rhombohedral sodium lutetium indium oxide Na2LuInO4 (R-3m, No. 166) was studied in HSE, where its calculated energy gap equals 3.8 eV.
tetragonal rubidium copper phosphide RbCu6P2 (P4/mmm, No. 123) was studied in r²SCAN+rVV10, where its calculated energy gap equals 0.0 eV.
orthorhombic barium lutetium bismuth sulfide BaLuBiS4 (Pnma, No. 62) was studied in GGA-PBEsol, where its calculated energy gap equals 1.9 eV.
SrUO4 (R-3m) was studied in HSE, where its calculated energy gap equals 3.6 eV.
Within G0W0 with spin-orbit coupling, orthorhombic calcium lead titanium oxide CaPbTi2O6 (Amm2, No. 38) is found to have a calculated energy gap of 4.0 eV.
tetragonal lanthanum telluride La2Te (I4/mmm, No. 139) was studied in r²SCAN+rVV10, where its calculated energy gap equals 0.0 eV.
orthorhombic SbOF (P212121, No. 19) was studied in G0W0 with spin-orbit coupling, where its calculated energy gap equals 5.6 eV.
Within HSE06+D3, orthorhombic SbSeI (Pnma, No. 62) is found to have a calculated energy gap of 2.0 eV. In the lab, it shows a band gap of 1.7 eV (powder, diffuse reflectance).
Within HSE, LuAlF6 (Pca21) is found to have a calculated energy gap of 8.7 eV.
Within GGA-PBE, trigonal Sr-Pd-Pt compound Sr6PdPt (P312, No. 149) is found to have a calculated energy gap of 0.0 eV.
layered perovskite Sr2TiO4 was studied in DD-r²SCANH with spin-orbit coupling, where its calculated energy gap equals 4.3 eV. In experiments on it, the band gap is 3.25 eV (powder, photoelectrochemical photocurrent spectrum).
Within HSE, ZnSiO3 (R-3c) is found to have a calculated energy gap of 5.8 eV.
Within HSE, CsRbPb2F6 (Pmc21) is found to have a calculated energy gap of 4.8 eV.
monoclinic SnBrF (P21, No. 4) was studied in r²SCAN+rVV10, where its calculated energy gap equals 2.7 eV.
Within HSE, tetragonal silver zinc indium telluride AgZn2InTe4 (I-4, No. 82) is found to have a calculated energy gap of 1.3 eV.
Within HSE, Sc2SeS2 (C2/m) is found to have a calculated energy gap of 1.5 eV.
CuAu-ordered GaAlAs2 (P-4m2) was studied in GW (G0W0@r²SCAN), where its calculated energy gap equals 2.1 eV.
tetragonal TiOF (P4/mmm, No. 123) was studied in r²SCAN+rVV10, where its calculated energy gap equals 0.0 eV.
Within vdW-DF-cx, rhombohedral strontium tin arsenide SrSn2As2 (R-3m, No. 166) is found to have a calculated energy gap of 0.0 eV.
Within r²SCAN, SrSiN2 (Pna21) is found to have a calculated energy gap of 3.6 eV. Experiment gives SrSiN2 (P21/c) a band gap of 4.2 eV (powder, diffuse reflectance).
Cu2AsPS2 (C2221) was studied in HSE, where its calculated energy gap equals 1.4 eV.
Within r²SCAN+rVV10, cubic strontium zinc tungsten oxide Sr2ZnWO6 (Fm-3m, No. 225) is found to have a calculated energy gap of 3.2 eV.
NaTh2N3 (Immm) was studied in HSE, where its calculated energy gap equals 1.9 eV.
tetragonal LaTeCl (P4/nmm, No. 129) was studied in HSE, where its calculated energy gap equals 1.2 eV.
Ga2S3 (C2221) (no spin) was studied in r²SCAN+rVV10, where its calculated energy gap equals 2.1 eV. Measurements on Ga2S3 (Cc) find a band gap of 3.2 eV.
tetragonal lanthanum lutetium telluride LaLuTe4 (P4mm, No. 99) was studied in r²SCAN+rVV10, where its calculated energy gap equals 0.0 eV.
Within r²SCAN+rVV10, monoclinic In2ZrS4Br2 (C2/m, No. 12) is found to have a calculated energy gap of 1.7 eV.
Within r²SCAN+rVV10, hexagonal lithium barium silver arsenide Li2Ba3AgAs3 (P-6m2, No. 187) is found to have a calculated energy gap of 0.8 eV.
Within HSE, Th(CN2)2 (I4/mcm) is found to have a calculated energy gap of 2.8 eV.
K2(NO3)(N3) (Amm2) was studied in HSE, where its calculated energy gap equals 3.0 eV.
Within vdW-DF3-opt2, orthorhombic LiI·H2O (Pmm2, No. 25) is found to have a calculated energy gap of 3.1 eV.
HfSeS2 (P21/m) was studied in r²SCAN+D4, where its calculated energy gap equals 1.1 eV.